Calculations on hcp yttrium in P63/mmc with MACE-MPA-0 (machine-learned potential) yield a volume of 32.4 Å³/atom. Experimentally, it has a volume of 33.01 Å³/atom (diffraction). Calculations on α-tin (+0.75% biaxial strain in the (001) plane) with DFT-r2SCAN yield a volume of 35.7 Å³/atom. In experiments on unstrained Sn (Fd-3m), the volume is 34.19 Å³/atom (diffraction). With AM05, we obtain for orthorhombic CdZnF4 in Cmmm (-1% uniaxial strain along [100]) a volume of 13.2 Å³/atom. With EAM (force field), we obtain for CsCl-type PdMg in Pm-3m a volume of 18.0 Å³/atom. In experiments on it, the volume is 15.78 Å³/atom (diffraction). Calculations on cubic Mn3AlC in Pm-3m (-0.8% uniaxial strain along [110]) with MACE-MPA-0 (machine-learned potential) yield a volume of 11.2 Å³/atom. Calculations on monoclinic Ge2Sb2S5 in Cm with DFT-PBE yield a volume of 25.6 Å³/atom. With rev-vdW-DF2, we obtain for ZnSnSeTe in P-6m2 a volume of 34.1 Å³/atom. With PET-MAD-S 1.6 (machine-learned potential), we obtain for orthorhombic Cs2PbO3 in Cmc21 (at 4 GPa) (remark: doubtful) a volume of 20.9 Å³/atom. Calculations on orthorhombic SnGeN2 in Ima2 with SevenNet-l3i5 (machine-learned potential) yield a volume of 14.6 Å³/atom. With PET-OMat-S+D3(BJ) (machine-learned potential), we obtain for monoclinic AlB5N3P3 in C2 a volume of 14.6 Å³/atom. With DFT-PBEsol, we obtain for cubic aluminum in Im-3m a volume of 16.6 Å³/atom. Experiment gives Al (Fm-3m) a volume of 16.60 Å³/atom (diffraction). With DFT-PBE, we obtain for rhombohedral GaCrO3 in R3c a volume of 10.0 Å³/atom. Calculations on trigonal Hf2TiSe6 in P-3m1 with PBE+D3(BJ) yield a volume of 23.0 Å³/atom. With DFT-PBE, we obtain for rock-salt scandium bismuthide in Fm-3m (+0.5% uniaxial strain along [111]) a volume of 27.7 Å³/atom. Calculations on rhombohedral CoFe in R-3m with EAM (force field) yield a volume of 11.3 Å³/atom. In the lab, CoFe (Pm-3m) shows a volume of 11.66 Å³/atom (diffraction). Calculations on Ge2S3Se in P3m1 with PBE+D3(BJ) yield a volume of 20.0 Å³/atom.